Simulation summary

magnesiochromite (magnesium chromite), -1.6% uniaxial deformation along [111] by PET-OMat-S (machine-learned potential) (remark: not the ground state) -> volume per atom 10.8 Å3/atom [experiment: unstrained MgCr2O4 (Fd-3m): volume 10.32 Å³/atom (293 K, diffraction)]
V6PtPd intermetallic (P4/mmm, no. 123), biaxial ε∥ = +0.5%, (001) plane by DFT-PBE -> DOS within ~0.2 eV of EF 1.317 states/eV per atom, ΔE vs. the undeformed cell 0.420 meV per atom, mean in-plane stress (negative in compression) 0.916 GPa
Hf2PtZn intermetallic (P4mm, no. 99), in the unit cell of Ti2PtZn by DFT-PBE -> calculated electronic band gap 0.00 eV
zirconium tungsten oxide (ZrWO5) (I4mm, no. 107) by DFT (LDA) -> CBM effective mass 0.41 m_0
lithium cadmium hydride (LiCdH2) (P4/mmm, no. 123) by vdW-DF-cx -> DOS within ~0.2 eV of EF 0.178 states/eV per atom, ⟨vF⟩ 8.841 10⁵ m/s
ordered Hf0.75Zr0.25O2 (P-4m2, no. 115), -3% biaxial strain parallel to (001), zero out-of-plane strain by optB88-vdW -> calculated electronic band gap 4.47 eV
Ta6CN2 (P312, no. 149), biaxial ε∥ = +1.6%, (10-10) plane by DFT-PBE -> DOS within ~0.2 eV of EF 0.313 states/eV per atom, ΔE vs. the undeformed cell 11.27 meV per atom, mean in-plane stress (negative in compression) 7.955 GPa
sodium tungstate (Na2WO4) (Cmcm, no. 63) by DFT (LDA) (remark: without LO-TO splitting) -> maximum zone-center phonon frequency (no LO-TO splitting) 960 cm⁻¹ [experiment: Na2WO4 (cubic spinel, Fd-3m): highest zone-centre phonon 925 cm⁻¹ (powder, 300 K, Raman spectroscopy)]
CsCdI2Br (Pmmm, no. 47), +2.4% uniaxial deformation along [010] by PET-MAD-S 1.6 (machine-learned potential) -> volume per atom 39.3 Å3/atom
vacancy-ordered double perovskite cesium tellurium chloride by DFT-PBEsol -> εs 7.5
AlTaO4 (I41md) by HSEsol -> calculated minimum direct energy gap 4.122 eV
calcium cadmium arsenide (CaCd2As2) (P-3m1, no. 164), biaxial ε∥ = +1.5%, (0001) plane by GW (G0W0@PBE) -> calculated electronic band gap 0.53 eV
ordered Zr0.5Hf0.5O2 (P4/mmm, no. 123), in the unit cell of ZrTiO4 by DFT-PBE -> CBM effective mass 0.80 m_0
strontium aluminum hafnium oxide (SrAl2HfO6) (P4/mmm, no. 123) by DFT (r2SCAN) -> ΔEf -3.20 eV atom⁻¹
MgLaAlO4 (I4mm) by SevenNet-0 (machine-learned potential) (remark: without LO-TO splitting) -> maximum zone-center phonon frequency (no LO-TO splitting) 814 cm⁻¹
Sc2CN (R-3m) by DFT (r2SCAN) -> DOS within ~0.2 eV of EF 0.459 states/eV per atom, ⟨vF⟩ 4.287 10⁵ m/s
iron(II) sulfide (FeS), 2D slab, in-plane uniaxial ε = +1.5%, ⊥ shortest lattice translation, other dimensions kept constant by DFT-PBEsol -> workfunction 4.90 eV
L10 NiCu (P4/mmm) by DFT (r2SCAN) -> ⟨vF⟩ 3.113 10⁵ m/s
3C-SiC (F-43m), -2% biaxial strain in the (001) plane by MACE-MPA-0+D3(BJ) (machine-learned potential) (remark: without LO-TO splitting) -> maximum zone-center phonon frequency (no LO-TO splitting) 783 cm⁻¹ [experiment: unstrained SiC (3C (zinc blende), F-43m): highest zone-centre phonon 797.5 cm⁻¹ (292 K, FTIR reflectance)]
ordered Ga0.5Al0.5N (R3m, no. 160), biaxial ε∥ = +2%, (11-20) plane by PET-MAD-S 1.6 (machine-learned potential) (remark: without LO-TO splitting) -> maximum zone-center phonon frequency (no LO-TO splitting) 689 cm⁻¹
ordered HfS1.75Se0.25 (R3m, no. 160) by HSE03 -> calculated electronic band gap 1.10 eV
GeSc2Se2Te2 (Pmm2), +1.5% biaxial strain in the (010) plane by DFT-PBE -> volume per atom 27.5 Å3/atom
scandium lead niobium oxide (ScPb2NbO6) (Amm2, no. 38) by DFT-PBEsol -> incompressibility 109 GPa
xenotime YPO4 (I41/amd) by DFT-PBE -> density 4.145 g/cm^3, mean nearest-neighbor separation 1.686 Å, a 6.976 Å, length of lattice vector c 6.054 Å, Y-site bond length averaged over the 8 nearest neighbours 2.361 Å [experiment: density 4.25 g/cm³ (xenotime), a = 6.885, c = 5.982 Å]
ordered CuGa0.5In0.5Se2 (I-4, no. 82), biaxial ε∥ = +2.4%, (001) plane by DFT-PBEsol -> lattice strain perpendicular to the (001) planes -3.083 %
ordered Hf0.75Ti0.25N (Pmm2, no. 25), -2.25% uniaxial deformation along [001] by DFT (r2SCAN) -> DOS within ~0.2 eV of EF 0.284 states/eV per atom, σ_uniaxial (tensile > 0) -11.52 GPa
antifluorite rubidium selenide, at 2 GPa by DFT (LDA) -> calculated electronic band gap 1.86 eV
PdCoGe (P63/mmc) by MACE-MPA-0 (machine-learned potential) (remark: not the ground state; without LO-TO splitting) -> maximum zone-center phonon frequency (no LO-TO splitting) 248 cm⁻¹
HgPbO3 (R32), +2% biaxial strain in the (0001) plane by DFT-PBEsol -> ΔE vs. the undeformed cell 7.534 meV per atom, mean in-plane stress (negative in compression) 4.030 GPa
In5P4As (I-4m2), -1.5% biaxial strain in the (001) plane by DFT-PBE -> ΔE vs. the undeformed cell 3.216 meV per atom, mean in-plane stress (negative in compression) -1.274 GPa
Mg2AsI (R3m, no. 160), -3% uniaxial deformation along [11-20] by DFT-PBEsol -> lowest zone-center optical phonon frequency (negative if imaginary) 34.96 cm⁻¹
aluminum indium gallium arsenide (Al2InGa3As6) (P31m, no. 157) by HSE06@PBE -> calculated minimum direct energy gap 1.160 eV